{"formula": "Br5 I1 Rb2 V1", "sg": "Imm2, no. 44", "xc": "r²SCAN+U+rVV10", "average volume per atom [Å^3/atom]": 32.4}
{"formula": "Hf1 Ru2 Zr1", "sg": "Fm-3m, no. 225", "xc": "r²SCAN", "average volume per atom [Å^3/atom]": 17.1}
{"formula": "LaRhPd2Ga4", "sg": "R-3m", "xc": "r²SCAN", "average volume per atom [Å^3/atom]": 17.8}
{"formula": "Ag4 Al1 La2 Zn3", "sg": "P-4m2, no. 115", "xc": "r²SCAN", "average volume per atom [Å^3/atom]": 21.1}
{"formula": "paramontroseite VO2", "xc": "r²SCAN+U", "average volume per atom [Å^3/atom]": 10.7, "experiment": "volume 11.21 Å³/atom (diffraction)"}
{"formula": "K3InSe3", "sg": "C2/m", "xc": "r²SCAN+rVV10", "average volume per atom [Å^3/atom]": 33.7}
{"formula": "Ga5 Sr2 Zn3", "sg": "P-4m2, no. 115", "xc": "r²SCAN", "average volume per atom [Å^3/atom]": 20.4}
{"formula": "RbAu2PS4", "sg": "I222", "xc": "r²SCAN+rVV10", "average volume per atom [Å^3/atom]": 25.1}
{"formula": "Ac1 F4 Tl1", "sg": "I4_1/amd, no. 141", "xc": "r²SCAN", "average volume per atom [Å^3/atom]": 19.5}
{"formula": "C14H6CaCuN2O8", "sg": "P21/c", "xc": "r²SCAN+rVV10", "average volume per atom [Å^3/atom]": 10.5}
{"formula": "As2 Ni3", "sg": "C2/m, no. 12", "xc": "r²SCAN", "average volume per atom [Å^3/atom]": 13.0}
{"formula": "Bi11 Sr4", "sg": "P-1, no. 2", "xc": "r²SCAN+rVV10", "average volume per atom [Å^3/atom]": 33.5}
{"formula": "Rh1 Si4", "sg": "P3_121, no. 152", "xc": "r²SCAN", "average volume per atom [Å^3/atom]": 15.2}
{"formula": "Ir1 Mn2 Pt5", "sg": "Pbam, no. 55", "xc": "r²SCAN", "average volume per atom [Å^3/atom]": 14.8}
{"formula": "TmNiSb", "sg": "F-43m", "xc": "r²SCAN", "average volume per atom [Å^3/atom]": 20.3, "experiment": "volume 20.26 Å³/atom (diffraction)"}
{"formula": "Ag1 Ca1 Zn1", "sg": "C2/m, no. 12", "xc": "r²SCAN", "average volume per atom [Å^3/atom]": 21.8}
{"formula": "Y4RuRh", "sg": "C2/c", "xc": "r²SCAN", "average volume per atom [Å^3/atom]": 25.2}
{"formula": "Mg2 Sc1 Zn9", "sg": "R-3m, no. 166", "xc": "r²SCAN", "average volume per atom [Å^3/atom]": 15.8}
{"formula": "C1 Ce2 N4", "sg": "P-3m1, no. 164", "xc": "r²SCAN", "average volume per atom [Å^3/atom]": 15.1}
{"formula": "La2 Pt3 Rh1 Si4", "sg": "P-4m2, no. 115", "xc": "r²SCAN", "average volume per atom [Å^3/atom]": 18.0}
{"formula": "TaTc", "sg": "Pm-3m", "xc": "r²SCAN", "average volume per atom [Å^3/atom]": 15.9, "experiment": "volume 15.96 Å³/atom (diffraction)"}
{"formula": "Al1 Ga5 La6", "sg": "Immm, no. 71", "xc": "r²SCAN", "average volume per atom [Å^3/atom]": 27.0}
{"formula": "Pd5Au7", "sg": "C2/m", "xc": "r²SCAN", "average volume per atom [Å^3/atom]": 16.6}
{"formula": "Al1 Ga2 Hf6", "sg": "P-62m, no. 189", "xc": "r²SCAN", "average volume per atom [Å^3/atom]": 20.0}